Computed values

crystal, space group, case, measured, method, V/N [Å³/atom]
Hf15Bi intermetallic, "P-6m2, No. 187", spin-restricted, -, r²SCAN, 22.4
palladseite (Pd17Se15), -, spin-restricted, Pd17Se15 (Pm-3m): volume 18.64 Å³/atom (diffraction), r²SCAN, 19.1
alpha-ZrSb2, -, -, volume 24.13 Å³/atom (diffraction), r²SCAN, 24.8
Ag2IF·H2O, "P21, No. 4", -, -, r²SCAN+D4, 15.9
HfZrCN, R3m, -, -, r²SCAN, 12.3
yttrium zirconium ruthenium oxide Y16ZrRu15O48, "P-1, No. 2", -, -, r²SCAN, 11.5
Zr3Pd intermetallic, "Cmcm, No. 63", -, -, r²SCAN, 21.2
magnesium molybdenum oxide Mg4Mo2O9, "C2/c, No. 15", -, -, HSE06, 10.6
manganese antimonide Mn11Sb8, "Pnma, No. 62", -, -, r²SCAN, 19.9
Rb2CdGeSe4, Fddd, -, -, r²SCAN, 50.8
Ag16Zn8HfSi7O32, "P1, No. 1", -, -, r²SCANh, 13.2
ThCu3 intermetallic, "P63/mmc, No. 194", -, -, r²SCAN, 17.8
strontium gallium oxide Sr3Ga2O6, "P21, No. 4", -, -, r²SCAN+rVV10, 15.9
platinum molybdenum sulfide Pt31MoS32, "Imm2, No. 44", -, -, r²SCAN, 18.8
RaPb7Zr4Ti4O24, "Fmm2, No. 42", -, -, r²SCANh, 13.6
terbium erbium silicide Tb2Er3Si4, "P21/c, No. 14", -, -, r²SCAN, 22.7
HfTi3N4, Cmmm, -, -, r²SCAN, 10.1
HoSBr, "Pmmn, No. 59", -, -, optB86b-vdW, 28.5
copper germanide Cu3Ge, "Pm-3m, No. 221", -, -, r²SCAN, 12.4
Na16Pt7TiH16F64, "C2/m, No. 12", -, -, r²SCAN, 11.4
Bi4WSi5O18, Pm, -, -, r²SCAN, 14.1
PrSiI, "P-3m1, No. 164", -, -, rev-vdW-DF2, 29.5
ordered Sr0.5Ca0.5O2, "C2/m, No. 12", -, -, r²SCAN, 13.0
Cu2NiSiO5, "C2/m, No. 12", -, -, r²SCAN+U, 11.3
lead bismuth magnesium oxide PbBi16Mg7O48, "Fmmm, No. 69", -, -, r²SCANh, 12.8
sodium rhenium bromide Na2ReBr6, "P-31m, No. 162", -, -, r²SCAN+rVV10, 29.6
MgZn2Se3, Cc, -, -, r²SCANh, 23.9
Ni4Cu5 intermetallic, "I4/mmm, No. 139", -, -, r²SCAN+rVV10, 10.8
MnTe7Se8O32, "P1, No. 1", -, -, r²SCAN, 15.3
Hf3GaN, Cmcm, -, -, r²SCAN, 16.3
zirconium ruthenium oxide Zr15RuO32, "P1, No. 1", -, -, r²SCAN, 11.2
IrSbTe, "P213, No. 198", -, -, r²SCAN+rVV10, 22.1